First-principles data

TiP (space group Fm-3m, No. 225), NaCl-type starting structure by DFT-LDA → formation energy from the elements -1.24 eV atom⁻¹ [observed: TiP (P63/mmc): formation enthalpy -282.8 kJ/mol, or -1.466 eV/atom (298 K)]
CoNiGeSi (space group Pmn2₁, No. 31) by GGA-PBE (remark: doubtful: it includes the strain energy of another functional's geometry) → formation energy from the elements -0.36 eV atom⁻¹
Zr₄SSeTe₆ (space group Pm, No. 6) by r2SCAN+rVV10 (remark: doubtful: it includes the strain energy of another functional's geometry) → formation energy from the elements -1.09 eV atom⁻¹
9R-BaGeO3 (space group R-3m) by r2SCAN meta-GGA (remark: doubtful: it includes the strain energy of another functional's geometry) → formation energy from the elements -2.42 eV atom⁻¹
MnFeSn₄ (space group I422, No. 97) by GGA-PBE → formation energy from the elements 0.01 eV atom⁻¹
cubic BaTiO₃ by GGA-PBEsol → formation energy from the elements -3.26 eV atom⁻¹ [observed: BaTiO3 (P4mm): formation enthalpy -1659.8 kJ/mol (298 K)]
InAgO (space group C2/c, No. 15) by GGA-PBEsol → formation energy from the elements -0.33 eV atom⁻¹
ZrTiO₄ (space group P4/mmm, No. 123) by GGA-PBEsol (remark: doubtful: it includes the strain energy of another functional's geometry) → formation energy from the elements -3.14 eV atom⁻¹ [observed: ZrTiO4 (alloy, Pbcn): formation enthalpy -2024 kJ/mol (298.15 K, oxide-melt solution calorimetry)]